Simulation summary

A15 V$_{3}$Ge (space group Pm-3n) was studied in SevenNet-l3i5 (machine-learned potential), where its volume per atom equals 13.5 Å³/atom. Measurements on it find a volume of 13.61 Å³/atom (diffraction). IrTiO$_{3}$ (space group R3c) (pressure: 5 GPa) was studied in PBEsol, where its volume per atom equals 10.3 Å³/atom. Within PET-OMat-S (machine-learned potential), V$_{2}$LiNaO$_{6}$ (space group C2/c) (-1% isotropic strain within the (001) plane) is found to have a volume per atom of 14.2 Å³/atom. In the lab, unstrained V2LiNaO6 (C2/c) shows a volume of 13.27 Å³/atom (diffraction). MnTa$_{4}$P (space group P4/mcc) was studied in PBE, where its volume per atom equals 16.0 Å³/atom. Within SevenNet-l3i5 (machine-learned potential), orthorhombic perovskite barium titanate (+0.5% isotropic strain within the (001) plane) is found to have a volume per atom of 13.7 Å³/atom. Experiment gives unstrained BaTiO3 (Amm2) a volume of 12.87 Å³/atom (diffraction). Within PET-OMat-S (machine-learned potential), Fe$_{7}$Ge$_{4}$ (space group P-6m2) is found to have a volume per atom of 12.9 Å³/atom. Within PBEsol, IrRhO$_{4}$ (space group Cmmm) (under uniaxial strain of +0.8% in the [001] direction) is found to have a volume per atom of 10.4 Å³/atom. Within PET-MAD-S 1.6 (machine-learned potential), G-phase Ni$_{16}$Ti$_{6}$Ge$_{7}$ (+2.4% isotropic strain within the (110) plane) is found to have a volume per atom of 12.8 Å³/atom. Within r2SCAN+D3(BJ), Hf2ZrS5Se (space group P3m1) (-0.75% biaxial strain in the (0001) plane) is found to have a volume per atom of 22.6 Å³/atom. SnTi2O6 (space group C2) was studied in SevenNet-l3i5+D3(BJ) (machine-learned potential), where its volume per atom equals 17.5 Å³/atom. ZnFe$_{6}$Ge (space group P2/m) was studied in MACE-MPA-0 (machine-learned potential), where its volume per atom equals 12.5 Å³/atom. cubic CsPbBr3 (space group Pm-3m) (at 0.5 GPa) was studied in PET-OMat-S (machine-learned potential), where its volume per atom equals 42.2 Å³/atom. Experimentally, CsPbBr3 (Pm-3m) at ambient pressure has a volume of 40.45 Å³/atom (diffraction). Within SCAN, PtCs$_{2}$C$_{2}$ (space group P-3m1) (under uniaxial strain of +4.5% in the [0001] direction) is found to have a volume per atom of 29.7 Å³/atom. Measurements on unstrained PtCs2C2 (P-3m1) find a volume of 28.71 Å³/atom (diffraction). Pb$_{2}$SnS$_{3}$ (space group Immm) was studied in PET-MAD-S 1.6 (machine-learned potential), where its volume per atom equals 26.1 Å³/atom. Within optB88-vdW, Ta2W2S5Se3 (space group Cm) is found to have a volume per atom of 20.3 Å³/atom. CuSbS$_{2}$ (copper antimony disulfide) (space group R3m) was studied in r2SCAN, where its volume per atom equals 21.8 Å³/atom. Experimentally, CuSbS2 (Pnma) has a volume of 20.70 Å³/atom (diffraction). TiSnPb$_{2}$O$_{6}$ (space group P4/mmm) was studied in PBEsol, where its volume per atom equals 12.8 Å³/atom. BiMg$_{14}$LiO$_{16}$ (space group P4/mmm) (+1% isotropic strain within the (001) plane) was studied in PBEsol, where its volume per atom equals 10.1 Å³/atom. Within LDA, InGa2Al2P5 (space group Imm2) (-1.2% biaxial strain in the (010) plane) is found to have a volume per atom of 20.5 Å³/atom. ScNbZr2F6 (space group Amm2) (at 6 GPa) was studied in rVV10, where its volume per atom equals 13.5 Å³/atom. Within PBEsol, ordered Li$_{3}$Cd$_{0.5}$Zn$_{0.5}$ (space group R-3m) (-2.4% isotropic strain within the (0001) plane) is found to have a volume per atom of 16.2 Å³/atom. rock-salt cesium chloride was studied in vdW-DF-C09, where its volume per atom equals 40.0 Å³/atom. Measurements on it find a volume of 43.24 Å³/atom (diffraction). CrTaP$_{8}$ (space group C2) (+2% isotropic strain within the (001) plane) was studied in PBEsol, where its volume per atom equals 16.3 Å³/atom. Ga$_{5}$P$_{3}$AsSb (space group Cm) was studied in r2SCAN, where its volume per atom equals 22.4 Å³/atom. GaBiSe$_{2}$Te (space group P3m1) was studied in r2SCAN+D3(BJ), where its volume per atom equals 27.0 Å³/atom. NiCoMo$_{2}$P$_{2}$ (space group P-62m) (-0.5% isotropic strain within the (0001) plane) was studied in PBE, where its volume per atom equals 12.2 Å³/atom. Within MACE-MPA-0+D3(BJ) (machine-learned potential), tetragonal bismuth oxybromide (space group P4/nmm) (under uniaxial strain of +0.75% in the [100] direction) is found to have a volume per atom of 20.7 Å³/atom. Experiment gives unstrained BiOBr (P4/nmm) a volume of 20.64 Å³/atom (diffraction). Within rev-vdW-DF2, purple plague (AuAl$_{2}$) (space group Fm-3m) is found to have a volume per atom of 18.4 Å³/atom. In experiments on it, the volume is 18.00 Å³/atom (diffraction). Within PBE, Ta$_{2}$ScLaO$_{8}$ (space group P2) is found to have a volume per atom of 13.1 Å³/atom. Mg2PbN2 (space group P-3m1, No. 164) was studied in PBE, where its volume per atom equals 14.9 Å³/atom. Within PBEsol, NaLi3H8N4 (space group C2) (at 1.5 GPa) is found to have a volume per atom of 8.2 Å³/atom. MgGeN$_{2}$ (magnesium germanium nitride) (space group P3m1) was studied in LDA, where its volume per atom equals 11.7 Å³/atom.